Q: What does SevenNet-l3i5 (machine-learned potential) give for MnCa4S5 in P-6m2?
A: The volume is 27 Å³/atom.

Q: What does PBE give for delta′-niobium(III) nitride in P6₃/mmc (starting prototype: NiAs)?
A: The density of states at the Fermi level is 0.311 states/eV per atom, the mean Fermi velocity is 4.362 10⁵ m/s and the energy relative to the P63/mmc structure is 132.0 meV/atom.

Task: estimate the PW91 result for NbW in Pm-3m.
Answer: density of states within about 0.2 eV of the Fermi level 0.570 states/eV per atom and mean Fermi velocity 8.438 10⁵ m/s

Task: estimate the PBEsol result for the aluminum tantalum niobium oxide Al₂TaNbO₈ in Cm (ε_biax = +3.6% in the (001) plane) (remark: doubtful).
Answer: hole mass (harmonic mean over directions) 3.276 m_e

Task: estimate the PET-MAD-S 1.6 (machine-learned potential) result for Zn3O4 in Fd-3m.
Answer: bulk modulus 153 GPa

Task: estimate the HSE06 result for VBrCl in Cm.
Answer: largest spin moment on one atom 2.460 μB

Task: estimate the PBE result for marcasite-type iron diphosphide.
Answer: calculated band gap 0.4 eV
When FeP2 (Pnnm) is measured, the band gap is 0.37 eV.

Task: estimate the PBEsol result for SrCaHfTiO6 in F-43m.
Answer: volume 13 Å³/atom

Task: estimate the PBE result for a two-dimensional (2D) nanosheet of tin platinum selenide SnPt₄Se₁₀.
Answer: ionization energy 5.4 eV

Q: What does optB88-vdW give for the lead phosphide PbP in P4/mmm (remark: doubtful)?
A: The mean Fermi velocity is 10.07 10⁵ m/s.

Task: estimate the HSE06@PBE result for As₃SbSeTe₅ in Cm (remark: doubtful: the step to a band edge, which was taken from another method's bands, may not hold here).
Answer: calculated band gap 0.5 eV

Task: estimate the PBEsol result for a two-dimensional (2D) nanosheet of niobium molybdenum telluride NbMoTe₄.
Answer: density of states within about 0.2 eV of the Fermi level 0.354 states/eV per atom

Task: estimate the PBEsol result for the Co-Ni-Cu compound Co₂Ni₂Cu in R3̄m (ε_biax = -1.5% in the (0001) plane).
Answer: volume 10 Å³/atom

Q: What does PBE give for L12 Fe₃Pt?
A: The volume is 13 Å³/atom.
As measured, it has a volume of 12.97 Å³/atom (diffraction).

Q: What does HSE06 give for olivine lithium manganese arsenate (remark: not the ground state)?
A: The net magnetic moment is 0.7 μB/atom.

Task: estimate the LDA result for Ag₂ZnSiSe₄ in C2 (C2 configuration) (remark: doubtful: it includes the strain energy of another functional's geometry).
Answer: formation energy -0.2 eV/atom